Formula; Space group; System; Theory; Remark; Largest local spin magnetic moment μ_spin [Bohr magnetons]; experimental value
GeCu2O4; C2/c; -; LDA; -; 0.455; GeCu2O4 (I41/amd): ordered moment = 0.89 μB (for Cu, 2 K, neutron powder diffraction)
MnGe4Se5; -; (100) thin film, ≈9-Å-thick layer; HSE06; -; 4.489; -
Ba2IrO4; P4/mmm; -; r2SCAN; not the ground state; 1.355; Ba2IrO4 (I4/mmm): ordered moment = 0.34 μB (for Ir, muon spin rotation)
monoclinic barium iridate; C2/m; -; HSE06; -; 0.682; -
SrBPO5; P3121; neutral H interstitial, 24-atom cell; RS-DDH; doubtful: differences from other cells or methods may come from unequal k-meshes, smearings or other settings; 0.695; -
YMg15C16N32; R-3m; -; HISS; doubtful; 0.039; -
Ba2CrO3F; P4/nmm; (100) slab, 7.9 Å thick; PBEsol; -; 2.334; -
GdCuO2; -; (11-20) film, about 7 Å thick (on the ordered crystal's own axes), with Co for the outermost Gd; PBEsol; -; 6.854; -
wadsleyite (magnesium orthosilicate); -; Si-site Nb (Nb_{Si}), site fraction 1/4; PBEsol; doubtful: two programs disagree under PBEsol; 0.658; -
chalcopyrite silver indium sulfide; -; Ag-site Lu (Lu_{Ag}), 25% Lu doping; LDA; -; 0.000; -
CsFeGaF6; P312; -; r2SCAN+rVV10; -; 3.606; -
CsGdTe4; P4/nbm; -; PBEsol; doubtful; 6.962; -